Computed values

At the PBE0@PBE level, a 2D sheet of Sn2SSe (biaxial strain ε_∥ = +2.25%) shows a calculated E_g of 2.04 eV.

According to PET-OMAD-S (machine-learned potential), NiPdAuZn3 (I4/mmm) has an average volume per atom of 13.4 Å3/atom.

At the PET-MAD-S 1.6 (machine-learned potential) level, Mo4W5 (C2/m) ((001)-plane biaxial strain: -1%) shows an elastic strain energy of 4.043 meV per atom and a half-trace of the in-plane stress tensor (compression negative) of -4.090 GPa.

According to AM05, Nb2AsP (Cm) (+1.5% [001] uniaxial strain) has a DOS within ~0.4 eV of E_F of 0.291 states/eV per atom.

At the hybrid DFT (HSE06) level, RbKMnF6 (F-43m) (collinear uudd ordering) (remark: doubtful: the k-mesh, or the interpolation on it, may be too coarse) shows an E − E(FM start) of -1.079 meV per Mn atom.

According to optPBE-vdW, Ba3Ag2P4 (C2/m) (remark: doubtful) has a DOS within ~0.2 eV of E_F of 0.344 states/eV per atom.

At the hybrid DFT (HSE06) level, Li2MgCoN2 (R3m) (remark: not the ground state; doubtful: it includes the strain energy of another functional's geometry) shows a ΔE_f of -0.46 eV/atom.

At the B1WC level, Be2Zn2STe3 (Pmm2) (under 2 GPa) shows a calculated E_g (direct) of 2.346 eV and a median of the optical transition energies of 6.032 eV.

According to PET-OMAD-S+D3(BJ) (machine-learned potential), Kr (krypton) (P63/mmc) (under 8 GPa) has an average volume per atom of 27.1 Å3/atom.

At the MACE-MPA-0 (machine-learned potential) level, CaNiPH (P63mc) shows an average volume per atom of 15.0 Å3/atom.

At the hybrid DFT (HSE06) level, PbSnZnSe3 (I4mm) (under 3 GPa) shows an average volume per atom of 24.6 Å3/atom.

Measurements on Ba2BiTaO6 (R-3) find a band gap of 3.2 eV (film, 40 nm, optical absorption). According to DFT (r2SCAN), cubic Ba2BiTaO6 (under 5 GPa) has a calculated E_g of 2.88 eV.